Crystal, Symmetry, Functional, Remark, Atomic volume [Å³ per atom], experiment
SiTe2 (silicon ditelluride), Ibam, PBEsol+D3(BJ), doubtful: it relaxed to a cell whose proportions differ from the given one's by over 8%, 29.0, -
As2Te5, Fdd2, DFT-LDA, -, 33.8, -
BaHfAs2O8, P-3, r²SCAN, -, 15.5, -
LaTaO4 (lanthanum tantalate), Cmc2_1, r²SCAN, -, 13.7, volume 13.70 Å³/atom (diffraction)
Cd4Be2STe5, P3m1, PET-OMAD-S (machine-learned potential), -, 28.7, -
In2BP3, I-4m2, PET-MAD-S 1.6 (machine-learned potential), -, 20.3, -
Zn2HgO3, C2/m, SevenNet-l3i5+D3(BJ) (machine-learned potential), -, 12.3, -
LiCo6P4, P-6m2, PET-OMat-S (machine-learned potential), -, 11.2, -
Bi3AlTe6, R3m, rVV10, -, 34.1, -
Cs2AlF5 (cesium pentafluoroaluminate), P4/mmm, PBEsol+D3(BJ), -, 19.6, "Cs2AlF5 (Pmn21): volume 19.29 Å³/atom (295 K, diffraction)"
KGaSiSeS3, P1, HSEsol, -, 26.4, -
PtAu3, Pmmm, GGA-PBEsol, -, 16.5, -